When Sb14Te13S8 (space group R-3, #148) (start: r²SCAN) is calculated with G0W0@r2SCAN, the min. E_g^dir (G0W0, r2SCAN start) is 0.49 eV and the ΔE_g (direct minus fundamental, G0W0 from r²SCAN) is 0.00 eV.

We ran G0W0@r2SCAN on rhombohedral LaAlO3 (start: r²SCAN) and found that its min. E_g^dir (G0W0, r2SCAN start) is 6.16 eV and its ΔE_g (direct minus fundamental, G0W0 from r²SCAN) is 0.11 eV. In experiments on LaAlO3 (R-3c), the band gap is 5.6 eV (perovskite).

When Y4Al2O9 (space group P21/c) (start: r²SCAN) is calculated with G0W0@r2SCAN, the min. E_g^dir (G0W0, r2SCAN start) is 6.86 eV and the ΔE_g (direct minus fundamental, G0W0 from r²SCAN) is 0.02 eV.

When Sb3AsS6 (space group Pmc21, #26) (start: r²SCAN) is calculated with G0W0@r2SCAN, the min. E_g^dir (G0W0, r2SCAN start) is 1.52 eV and the ΔE_g (direct minus fundamental, G0W0 from r²SCAN) is 0.03 eV.

When Sr16BiSc15O40 (space group Cm) (start: r²SCAN) is calculated with G0W0@r2SCAN, the min. E_g^dir (G0W0, r2SCAN start) is 5.02 eV and the ΔE_g (direct minus fundamental, G0W0 from r²SCAN) is 0.01 eV.

When AgZnGaTe3 (space group Cm, #8) (start: r²SCAN) is calculated with G0W0@r2SCAN, the min. E_g^dir (G0W0, r2SCAN start) is 1.11 eV and the ΔE_g (direct minus fundamental, G0W0 from r²SCAN) is 0.00 eV.

When Sr3SbP (space group P21/c, #14) (start: r²SCAN) is calculated with G0W0@r2SCAN, the min. E_g^dir (G0W0, r2SCAN start) is 1.45 eV and the ΔE_g (direct minus fundamental, G0W0 from r²SCAN) is 0.00 eV.

When MgCN2 (space group R-3m, #166) (start: r²SCAN) is calculated with G0W0@r2SCAN, the min. E_g^dir (G0W0, r2SCAN start) is 7.17 eV and the ΔE_g (direct minus fundamental, G0W0 from r²SCAN) is 0.41 eV.

When B6P (space group R-3m) (start: r²SCAN) is calculated with G0W0@r2SCAN, the min. E_g^dir (G0W0, r2SCAN start) is 3.63 eV and the ΔE_g (direct minus fundamental, G0W0 from r²SCAN) is 0.27 eV.

We ran G0W0@r2SCAN on CaPdO2 (space group C2/m, #12) and found that its min. E_g^dir (G0W0, r2SCAN start) is 3.51 eV and its ΔE_g (direct minus fundamental, G0W0 from r²SCAN) is 0.76 eV.

We ran G0W0@r2SCAN on Mg3TeO6 (space group R-3) (start: r²SCAN) and found that its min. E_g^dir (G0W0, r2SCAN start) is 6.59 eV and its ΔE_g (direct minus fundamental, G0W0 from r²SCAN) is 0.25 eV.

We ran G0W0@r2SCAN on ordered Mg0.5Zn0.5Te0.5Se0.5 (space group R3m, #160) (start: r²SCAN) and found that its min. E_g^dir (G0W0, r2SCAN start) is 3.08 eV and its ΔE_g (direct minus fundamental, G0W0 from r²SCAN) is 0.00 eV.

We ran G0W0@r2SCAN on MgHg2Te3 (space group Cc, #9) (start: r²SCAN) and found that its min. E_g^dir (G0W0, r2SCAN start) is 1.21 eV and its ΔE_g (direct minus fundamental, G0W0 from r²SCAN) is 0.00 eV.

When α-La2W2O9 (start: r²SCAN) is calculated with G0W0@r2SCAN, the min. E_g^dir (G0W0, r2SCAN start) is 4.93 eV and the ΔE_g (direct minus fundamental, G0W0 from r²SCAN) is 0.00 eV.

We ran G0W0@r2SCAN on ordered Ga0.5Al0.5Sb (space group R3m, #160) (start: r²SCAN) and found that its min. E_g^dir (G0W0, r2SCAN start) is 1.09 eV and its ΔE_g (direct minus fundamental, G0W0 from r²SCAN) is 0.00 eV.

We ran G0W0@r2SCAN on Ba2Zr3S8 (space group C2/m, #12) (start: r²SCAN) and found that its min. E_g^dir (G0W0, r2SCAN start) is 2.95 eV and its ΔE_g (direct minus fundamental, G0W0 from r²SCAN) is 0.23 eV.

We ran G0W0@r2SCAN on Rb2ZnGeTe4 (space group I-42m) (start: r²SCAN) and found that its min. E_g^dir (G0W0, r2SCAN start) is 2.08 eV and its ΔE_g (direct minus fundamental, G0W0 from r²SCAN) is 0.29 eV.

We ran G0W0@r2SCAN on monoclinic Ga2O3 (start: r²SCAN) and found that its min. E_g^dir (G0W0, r2SCAN start) is 4.87 eV and its ΔE_g (direct minus fundamental, G0W0 from r²SCAN) is 0.09 eV. Experimentally, it has a smallest direct gap of 4.76 eV (β, monoclinic).

We ran G0W0@r2SCAN on KLiO (space group Cmce, #64) (start: r²SCAN) and found that its min. E_g^dir (G0W0, r2SCAN start) is 5.20 eV and its ΔE_g (direct minus fundamental, G0W0 from r²SCAN) is 0.00 eV.

We ran G0W0@r2SCAN on YTa3N6 (space group P21/m, #11) (start: r²SCAN) and found that its min. E_g^dir (G0W0, r2SCAN start) is 0.88 eV and its ΔE_g (direct minus fundamental, G0W0 from r²SCAN) is 0.00 eV.

We ran G0W0@r2SCAN on Ag2Ta4O11 (space group R-3c, #167) (start: r²SCAN) and found that its min. E_g^dir (G0W0, r2SCAN start) is 4.37 eV and its ΔE_g (direct minus fundamental, G0W0 from r²SCAN) is 0.07 eV. In the lab, it shows a band gap of 3.9 eV (powder).

We ran G0W0@r2SCAN on Rb2Te5 (space group C2/m, #12) (start: r²SCAN) and found that its min. E_g^dir (G0W0, r2SCAN start) is 1.21 eV and its ΔE_g (direct minus fundamental, G0W0 from r²SCAN) is 0.26 eV.

When ScTaO4 (space group P21/c, #14) (start: r²SCAN) is calculated with G0W0@r2SCAN, the min. E_g^dir (G0W0, r2SCAN start) is 5.94 eV and the ΔE_g (direct minus fundamental, G0W0 from r²SCAN) is 0.00 eV.

We ran G0W0@r2SCAN on Zr3SiO8 (space group I-42m, #121) (start: r²SCAN) and found that its min. E_g^dir (G0W0, r2SCAN start) is 6.41 eV and its ΔE_g (direct minus fundamental, G0W0 from r²SCAN) is 0.22 eV.

When BiGa2Se4 (space group P4/nnc, #126) (start: r²SCAN) is calculated with G0W0@r2SCAN, the min. E_g^dir (G0W0, r2SCAN start) is 3.13 eV and the ΔE_g (direct minus fundamental, G0W0 from r²SCAN) is 0.05 eV.

We ran G0W0@r2SCAN on SrZn2As2 (space group P-3m1, #164) (start: r²SCAN) and found that its min. E_g^dir (G0W0, r2SCAN start) is 1.25 eV and its ΔE_g (direct minus fundamental, G0W0 from r²SCAN) is 0.00 eV.

We ran G0W0@r2SCAN on LaBiO3 (space group R3c, #161) (start: r²SCAN) and found that its min. E_g^dir (G0W0, r2SCAN start) is 4.93 eV and its ΔE_g (direct minus fundamental, G0W0 from r²SCAN) is 0.15 eV.

When KNaGeO3 (space group Pna21, #33) (start: r²SCAN) is calculated with G0W0@r2SCAN, the min. E_g^dir (G0W0, r2SCAN start) is 6.33 eV and the ΔE_g (direct minus fundamental, G0W0 from r²SCAN) is 0.00 eV.

When monoclinic GeAs (space group C2/m) (start: r²SCAN) is calculated with G0W0@r2SCAN, the min. E_g^dir (G0W0, r2SCAN start) is 1.15 eV and the ΔE_g (direct minus fundamental, G0W0 from r²SCAN) is 0.00 eV. In experiments on GeAs (C2/m), the band gap is 0.8 eV (monoclinic layered, single crystal, 77 K, scanning tunnelling spectroscopy).

We ran G0W0@r2SCAN on GeSiS4 (space group I-4) (start: r²SCAN) and found that its min. E_g^dir (G0W0, r2SCAN start) is 4.44 eV and its ΔE_g (direct minus fundamental, G0W0 from r²SCAN) is 0.18 eV.

When NdAsO4 (space group I41/a, #88) (start: r²SCAN) is calculated with G0W0@r2SCAN (remark: 4f levels left out), the min. E_g^dir (G0W0, r2SCAN start) is 7.13 eV and the ΔE_g (direct minus fundamental, G0W0 from r²SCAN) is 0.00 eV.

We ran G0W0@r2SCAN on CaInIO6 (space group P-31c) (start: r²SCAN) and found that its min. E_g^dir (G0W0, r2SCAN start) is 5.08 eV and its ΔE_g (direct minus fundamental, G0W0 from r²SCAN) is 0.10 eV.